## Co4HfZrSi4 in C2/m, +1.5% uniaxial strain along [001]
DFT (PBE) results
lattice constant a: 10.35 Å
lattice constant b: 3.724 Å
lattice constant c: 7.593 Å
density: 7.537 g/cm³
mean distance to the nearest neighbour: 2.376 Å
shortest distance from Si to its first shell of neighbours: 2.239 Å

## WMoS4 in P-6m2, -3% biaxial strain in the (0001) plane
DFT-LDA results
calculated band gap: 0.8 eV
lab value: unstrained WMoS4 (alloy, P63/mmc): band gap 1.4 eV (photoluminescence at ambient conditions)

## rhombohedral MgHgSe2 in R3m, -1% biaxial strain in the (10-10) plane
PET-OMat-S (machine-learned potential) results
energy relative to the unstrained cell: 1.081 meV/atom
mean in-plane stress, positive in tension: -0.615 GPa

## orthorhombic FeNiB2 in Pmn2_1, +1% biaxial strain in the (001) plane
DFT (PBEsol) results
lattice constant a: 3.101 Å
lattice constant b: 5.147 Å
lattice constant c: 3.900 Å
density: 7.264 g/cm³
mean distance to the nearest neighbour: 1.960 Å
shortest distance from Ni to its first shell of neighbours: 2.095 Å

## tetragonal hafnium titanate in P-4m2
DFT (PBEsol) results
calculated smallest direct gap: 2.386 eV

## hexagonal InGaSSe in P-6m2, at 4 GPa
PBE+D3(BJ) results
change in volume: -9.034 %

## tetragonal YSi2NbO8 in I-4
DFT (PBE) results
calculated band gap: 2.8 eV

## monoclinic HfTi3Si2Ge2 in Pm
DFT (PBEsol) results
energy of formation: -0.7 eV/atom

## monoclinic CoNi3Ge2Si2 in Pm, +1.5% biaxial strain in the (001) plane, other dimensions held
DFT (PBEsol) results
mean distance to the nearest neighbour: 2.305 Å
shortest distance from Ge to its first shell of neighbours: 2.335 Å
longest distance from Ge to its first shell of neighbours: 2.800 Å

## tetragonal NiMn in P4/mmm
r2SCAN+rVV10 results
remark: doubtful
density of states within about 0.4 eV of the Fermi level: 0.602 states/eV per atom

## trigonal As4SeS in P-3m1
rev-vdW-DF2 results
volume: 22 Å³/atom

## tetragonal Mn3Ni9Ga4 in P4/mmm
DFT (PBE) results
energy of formation: -0.3 eV/atom

## hexagonal Ir2Si in P6_3/mmc, at 20 GPa
r2SCAN meta-GGA results
lowest optical phonon at the zone centre (negative if imaginary): -127.2 cm⁻¹

## monoclinic ZrW2HfSi4 in Pm
DFT (PBEsol) results
energy of formation: -0.4 eV/atom

## rhombohedral bismuth ferrite, at 5 GPa
DFT (PBE) results
calculated band gap: 0.9 eV

## orthorhombic AlBN2 in Pmma, at 4.5 GPa
rev-vdW-DF2 results
lowest optical phonon at the zone centre (negative if imaginary): -166.4 cm⁻¹